First-principles data

- ordered In0.4Ga0.4Al0.2P (Cm): HSE06@PBE calculated band gap Eg 2.2 eV
- Ba2TiSnO6 (Fm-3m): PBEsol0 calculated band gap Eg 5.3 eV
- α-gallium oxide (R-3c), (0001) surface, film 4.5 angstroms in thickness: HSE06@PBE calculated band gap Eg 4.0 eV; vs lab value: bulk Ga2O3 (α, corundum, R-3c): band gap = 5.1 eV
- CdBiS2Br (C2/m), (100) surface, 6.6 Å film: DFT (PBE) calculated band gap Eg 0.8 eV
- ordered Mg0.25Cd0.5Zn0.25S (P3m1): HSE06 hybrid DFT calculated band gap Eg 2.7 eV
- MgZn3S2Se2 (P3m1), (11-20) surface, 4.0 Å film: DFT (PBE) calculated band gap Eg 2.9 eV
- HfSiO4 (I41/amd), (110) surface, 4.7 Å film: HSE06@PBE calculated band gap Eg 5.7 eV; vs lab value: bulk HfSiO4 (amorphous): band gap = 6.0 eV
- ordered Mg0.5Zn0.5Sn3O4, two-dimensional (2D) nanosheet: DFT (PBEsol) calculated band gap Eg 2.6 eV
- MgZnNF (P-6m2): PW91 calculated band gap Eg 0.0 eV
- calcium nitride bromide (R-3m), (11-20) surface, film 7.3 angstroms in thickness: HSE06@PBE calculated band gap Eg 2.1 eV
- ScCu2AlO4 (C2/m), (0 1 0) surface, film 4.5 angstroms in thickness: DFT-LDA calculated band gap Eg 1.8 eV
- In3P2As (Cm): PBE+D3(BJ) (remark: doubtful: the gap is so narrow that the bands may be crossed or inverted) calculated band gap Eg 0.1 eV
- orthorhombic tridymite (silica) (C222_1), (1 1 0) surface, film 13.1 angstroms in thickness: HSEsol calculated band gap Eg 3.2 eV; vs lab value: bulk SiO2 (phase not stated): band gap = 9.1 eV (298 K)
- ordered Sn0.5Ge0.5Te0.25Se0.75 (Cm): r2SCAN meta-GGA calculated band gap Eg 0.5 eV
- ordered Ba0.5Sr0.5Hf0.25Zr0.75O3 (P4mm): DFT-LDA calculated band gap Eg 3.2 eV
- Sc2Se3 (Pnma), (010) surface, 7.6 Å film: HSE06 hybrid DFT calculated band gap Eg 2.5 eV; vs lab value: bulk Sc2Se3 (Fddd): band gap = 2.13 eV
- ordered Hf0.75Zr0.25SeTe0.75S0.25, two-dimensional (2D) nanosheet: HSEsol (remark: doubtful: the gap is so narrow that the bands may be crossed or inverted) calculated band gap Eg 0.1 eV
- Mg (Fm-3m), (311) surface, 5.4 Å film: WC calculated band gap Eg 0.0 eV; vs lab value: bulk Mg (phase not stated): band gap = 0 eV (a metal, no gap)
- Cd3F2Br4 (I4/mmm): r2SCAN meta-GGA calculated band gap Eg 2.5 eV
- AlBNP (P-6m2): HSE06 hybrid DFT calculated band gap Eg 0.5 eV
- PtNiAl2 (P4/mmm), (1 1 0) surface, film 6.3 angstroms in thickness: revPBE calculated band gap Eg 0.0 eV
- CdZnTe2 (R3m), (11-20) surface, 6.8 Å film: PBE0@PBE calculated band gap Eg 3.0 eV
- wurtzite zinc selenide, (10-10) surface, film 10.3 angstroms in thickness: PBE+D3(BJ) calculated band gap Eg 1.9 eV; vs lab value: ZnSe (P63mc): band gap = 2.87 eV (at 15 K, by transmission spectroscopy, on a single crystal)
- ordered AlAs0.5Sb0.5 (R3m), (11-20) surface, film 8.5 angstroms in thickness: LAK calculated band gap Eg 1.4 eV